Calculated properties

Al4NPAs2 [R3m], external pressure of 6 GPa by r2SCAN meta-GGA -> computed smallest direct gap 0.223 eV
Hf3Ge3N8 [R3] by DFT (PBEsol) -> computed smallest direct gap 1.339 eV
In3GaTeSe3 [P3m1], +2% uniaxial strain along [0001] by HSE06@PBE -> computed smallest direct gap 1.071 eV
SnSiO4 [C2] by DFT-LDA -> computed smallest direct gap 2.972 eV
rutile TiO2, external pressure of 4.5 GPa by DFT (PBE) -> computed smallest direct gap 1.833 eV; vs experiment: TiO2 (rutile, P42/mnm) at ambient pressure: smallest direct gap 3.2 eV
Cs2Al2SO3 [R-3m], +1.5% biaxial strain in the (0001) plane, other dimensions held by DFT-LDA -> computed smallest direct gap 3.031 eV
SnSeS [P3m1] by r2SCAN+D3(BJ) -> computed smallest direct gap 1.368 eV
SrTiO3 [R3m] by PBE0 -> computed smallest direct gap 4.490 eV; vs experiment: SrTiO3 (perovskite, Pm-3m): smallest direct gap 3.75 eV (ellipsometry)
GeBi3SbTe7 [P3m1], external pressure of 1 GPa by HSE06 hybrid DFT (remark: doubtful: the step to a band edge, which was taken from another method's bands, may not hold here) -> computed smallest direct gap 0.534 eV
Hf3S4Se2 [P-3m1], -1% biaxial strain in the (0001) plane by HSE06 hybrid DFT (remark: doubtful: the step to a band edge, which was taken from another method's bands, may not hold here) -> computed smallest direct gap 1.681 eV
MgZn3Te4 [I-42m], under uniaxial strain of +0.8% in the [110] direction by DFT (PBEsol) -> computed smallest direct gap 1.379 eV; vs experiment: unstrained MgZn3Te4 (alloy, F-43m): band gap 2.4 eV (UV-vis-NIR transmittance)
4H-SiC, external pressure of 3 GPa by DFT (PBEsol) -> computed smallest direct gap 3.251 eV; vs experiment: SiC (3C, F-43m) at ambient pressure: smallest direct gap 6.0 eV (298 K)
Cd2Ti2P3Cl3 [C2/m], external pressure of 4.5 GPa by PBEsol0 -> computed smallest direct gap 1.902 eV
PbGeO2 [Cm], external pressure of 2 GPa by HSE06@PBE -> computed smallest direct gap 2.228 eV
InGaAl2O6 [Cm], applied [001]–[010] shear of +1.5% by DFT (PBEsol) -> computed smallest direct gap 2.187 eV
Sc3In2AlN6 [C2/m], (001) in-plane biaxial strain of +3% by PBE0 -> computed smallest direct gap 3.776 eV